Computed values

Compound & Symmetry & Case & experimental value & Functional & Remark & Highest zone-center phonon [cm⁻¹] \\
\hline
Lu2In2AlGaN6 & Pm, #6 & - & - & MACE-MPA-0+D3(BJ) (machine-learned potential) & without LO-TO splitting & 645 \\
Sn3Si7 & R3m, #160 & - & - & DFT (LDA) & without LO-TO splitting & 484 \\
cubic calcium zirconium oxide & - & - & - & DFT-PBE & without LO-TO splitting & 582 \\
Ni4TiSi3 & R3, #146 & - & - & MACE-MPA-0 (machine-learned potential) & without LO-TO splitting & 320 \\
Au2BrF & I41md, #109 & - & - & SevenNet-0+D3(BJ) (machine-learned potential) & doubtful: it relaxed to a cell whose proportions differ from the given one's by over 8%; without LO-TO splitting & 323 \\
NaMgBO3 & C2/c, #15 & uniaxial strain ∥ [100]: -1% & - & DFT-PBE & without LO-TO splitting & 1228 \\
Ca2AuAs & Fm-3m & +3% biaxial strain in the (110) plane & - & DFT-r2SCAN & without LO-TO splitting & 194 \\
PtNiCo2 & P4mm, #99 & - & - & PET-OMat-S (machine-learned potential) & without LO-TO splitting & 246 \\
TiNbSi4 & Amm2, #38 & - & - & PET-MAD-S 1.6 (machine-learned potential) & without LO-TO splitting & 458 \\
LaLuTa2O8 & P2 & - & - & MACE-MPA-0 (machine-learned potential) & without LO-TO splitting & 772 \\
CdHg5Te6 & C2, #5 & - & - & PET-OMat-S (machine-learned potential) & without LO-TO splitting & 172 \\
scandium aluminate (ScAlO3) & R3c, #161 & - & - & rigid-ion Morse (force field) & without LO-TO splitting & 827 \\
NaLiP2Se4 & Cm, #8 & - & - & PET-OMat-S (machine-learned potential) & without LO-TO splitting & 404 \\
HgZrTa2O8 & Cm, #8 & - & - & SevenNet-0+D3(BJ) (machine-learned potential) & without LO-TO splitting & 916 \\
Tc2Al & I4/mmm, #139 & uniaxial ε_[001] = -2.25%, ε⊥ = 0 & - & PET-OMAD-S (machine-learned potential) & without LO-TO splitting & 370 \\
germanium(II) chloride (GeCl2) & - & sheet & - & PET-OMAD-S (machine-learned potential) & without LO-TO splitting & 256 \\
PbV3O8 & Cmmm, #65 & - & - & MACE-MPA-0 (machine-learned potential) & without LO-TO splitting & 714 \\
SiTeH2 & P4/mmm, #123 & - & - & DFT-PBEsol & without LO-TO splitting & 1310 \\
Fe6PdPt & P4/mmm, #123 & - & - & EAM (force field) & without LO-TO splitting & 254 \\
SnSiGe2 & Pmm2, #25 & under 2 GPa & - & PET-MAD-S 1.6 (machine-learned potential) & without LO-TO splitting & 374 \\
Sn2GeSi & P3m1, #156 & (0001) biaxial strain, ε = -0.75% & - & PET-OMAD-S (machine-learned potential) & without LO-TO splitting & 331 \\
CuAu-ordered Ga2SbAs & P-4m2 & +1.6% biaxial strain in the (110) plane & - & AM05 & without LO-TO splitting & 233 \\
marcasite-type ruthenium ditelluride & - & - & RuTe2 (Pa-3): highest zone-centre phonon = 247 cm⁻¹ (single crystal, 80 K, far-infrared reflectance peak) & DFT-PBE & without LO-TO splitting & 233 \\
NbWS2Se2 & P-6m2 & - & - & GFN1-xTB (tight binding) & without LO-TO splitting & 433 \\